Calculated properties

Crystal, Space group, System, Theory, Remark, Result, experiment
Al4NPAs2, Amm2, -, GGA-PBEsol, without LO-TO splitting, highest Γ-point phonon frequency 546 cm^-1, -
SrMg6Al2 intermetallic, P4/mmm, -, GGA-PBEsol, -, bulk modulus K 39 GPa, -
CdSe (cadmium selenide), Fm-3m, -, vdW-DF-cx, -, volume 22.8 Å³ per atom, CdSe (P63mc): volume = 28.05 Å³/atom (diffraction)
Ga2Zr4CN, P-3m1, -, optB88-vdW, "doubtful: the average over energy may be far from the value at the Fermi level itself, and can even change the other way", DOS near E_F (about ±0.2 eV) 0.349 states/eV per atom, -
Na2MoO2S2, C2/c, -, HSE, doubtful: it relaxed to a cell whose proportions differ from the given one's by over 8%, calculated band gap 2.99 eV, -
B2S3 (diboron trisulfide), Cmc2_1, +1% uniaxial strain along [100], GGA-PBEsol, -, calculated band gap 1.86 eV, unstrained B2S3 (phase not stated): band gap = 3.7 eV
Pb6S2Te3Se, Amm2, -, DD-r2SCANH+SOC, "doubtful: the k-points may have missed a band edge, or a crossing of bands", calculated band gap 0.16 eV, -
Hf2NbV5S12, P1, -, GGA-PBEsol, -, isotropic aggregate V_S 2.876 km/s; Debye temperature (elastic) 357.4 K, -
cubic perovskite CsHgF3, Pm-3m, -2.4% biaxial strain in the (111) plane, LDA (VWN), -, effective mass of electrons 0.31 m0, -
GaInSTe, P-3m1, -, vdW-DF3-opt2, -, formation enthalpy -0.37 eV atom⁻¹, -
CeSH, P63/mmc, -, LDA+U+SOC, -, net spin moment 0.28 μB/atom, -
MgHfIr2 intermetallic, Fm-3m, -, optB88-vdW, -, volume 16.3 Å³ per atom, -